DFT results

According to HSE06, Cd1 Se1 Te1 Zn1 (No. 156) (under biaxial strain of -0.5% in the (0001) plane) has a theoretical smallest direct gap of 0.445 eV.

According to HSE06@PBE, LaYO3 (P-3m1) has a theoretical smallest direct gap of 5.726 eV.

According to PBEsol, a 2D form of Ge1 Sb1 Sc1 Te4 (remark: doubtful) has a work function of 5.01 eV.

According to r2SCAN, Co5 Nb2 Ni1 Ti2 (No. 123) (remark: doubtful: it includes the strain energy of another functional's geometry) has a formation energy of -0.17 eV/atom.

At the PBE level, Hg4 Se1 Te3 (No. 156) (remark: without LO-TO splitting) shows a highest zone-center phonon frequency of 148 cm-1.

At the LDA level, As1 Nb1 O4 (No. 65) shows a volume of 11.6 Å³/atom.

Measurements on CoSi2 (Fm-3m) find a volume of 12.87 Å³/atom (diffraction). According to vdW-DF2, fluorite-type CoSi2 (Fm-3m) has a volume of 13.8 Å³/atom.

According to RPBE, NaCuSe (P4/nmm) (+2.4% uniaxial strain along [110], other dimensions held) (remark: doubtful: the gap is so narrow that the bands may be crossed or inverted) has a theoretical smallest direct gap of 0.129 eV.

According to HSE06@PBE, Be1 Cd2 Hg1 Te4 (No. 6) has a theoretical band gap of 1.27 eV.

At the optB88-vdW level, AsFeO2S (Pmm2) shows a net magnetic moment of 0.56 μB/atom.

According to PBEsol, Ga1 N7 Sc6 (No. 166) has a theoretical smallest direct gap of 1.104 eV.

At the BLYP level, Cu2 I1 N2 Sc1 (No. 119) shows a bulk modulus of 101 GPa.

According to PBEsol, LiAlTe2 (R-3m) (remark: doubtful: it includes the strain energy of another functional's geometry) has a formation energy of -0.61 eV/atom.

According to PBE, N2 S1 Sn2 (No. 194) has a formation energy of 0.26 eV/atom.

At the PBEsol level, Al2CS (R3m) (+0.5% uniaxial strain along [1-100]) shows a lowest optical phonon at the zone centre (negative if imaginary) of 142.7 cm⁻¹.

When LiTaO3 (R3c) at ambient pressure is measured, the smallest direct gap is 4.9 eV (298 K). At the PBEsol level, paraelectric LiTaO₃ (16 GPa) shows a theoretical smallest direct gap of 3.509 eV.

At the PBE+D3 level, Al2 As1 Sb1 (No. 156) (remark: without LO-TO splitting) shows a highest zone-center phonon frequency of 352 cm-1.

At the PBE+U level, Ca1 Cr4 Fe3 O12 (No. 204) shows a largest spin moment on one atom of 4.260 μB.

According to PBE, Ga1 Na1 P2 S7 (No. 5) has a volume of 25.4 Å³/atom.

According to r2SCAN, Al2 N3 Y1 (No. 15) has a theoretical band gap of 2.06 eV.

At the LAK level, Bi1 Cs2 F6 Hg1 (No. 225) (4 GPa) shows a density of states at the Fermi level of 0.362 states/eV per atom.

At the PBE level, HfWC2 (R-3m) (-2% uniaxial strain along [1-100]) shows a density of states within about 0.2 eV of the Fermi level of 0.275 states/eV per atom, a mean Fermi velocity of 6.148 10⁵ m/s, an energy relative to the unstrained cell of 7.032 meV/atom and a uniaxial stress, positive in tension of -9.872 GPa.

At the PBEsol level, PdCo7Si4 (Pmm2) shows a theoretical band gap of 0.00 eV.

According to r²SCAN+rVV10, Al2 Hf1 O6 Sr1 (No. 123) has a theoretical smallest direct gap of 3.198 eV.

According to PBEsol, Co1 Ni3 Si8 (No. 12) has a shortest distance from Si to its first shell of neighbours of 2.288 Å and a longest distance from Si to its first shell of neighbours of 2.691 Å.

At the PBEsol level, Ba1 O6 Ru2 Sr1 (No. 123) shows a density of 7.069 g/cm³, a mean distance to the nearest neighbour of 2.128 Å, a lattice constant a of 3.947 Å, a lattice constant c of 7.886 Å and a mean distance from the Ru site to its 6 nearest neighbours of 1.973 Å.

At the LDA level, Mo1 O8 Ta3 (No. 8) (6 GPa) shows a volume of 12.5 Å³/atom.

In experiments on InN (P63mc), the volume is 15.39 Å³/atom (diffraction). At the r2SCAN level, rocksalt InN (No. 225) shows a volume of 12.7 Å³/atom.

According to SevenNet-0 (machine-learned potential), Ba1 O6 Sr1 Zr2 (No. 38) (under biaxial strain of -1% in the (001) plane) has a volume of 14.9 Å³/atom.

At the PBEsol level, Hf1 Mg2 O6 Zr1 (No. 225) (remark: without LO-TO splitting) shows a highest zone-center phonon frequency of 929 cm-1.

According to PBEsol, Al4 As3 Sb1 (No. 215) (remark: without LO-TO splitting) has a highest zone-center phonon frequency of 387 cm-1.

At the PBEsol level, InGaPSb (Pmm2) (+0.8% biaxial strain in the (010) plane) shows a lattice constant a of 4.219 Å, a lattice constant b of 4.233 Å, a lattice constant c of 6.078 Å, a density of 5.160 g/cm³, a mean distance to the nearest neighbour of 2.529 Å and a shortest distance from Sb to its first shell of neighbours of 2.623 Å.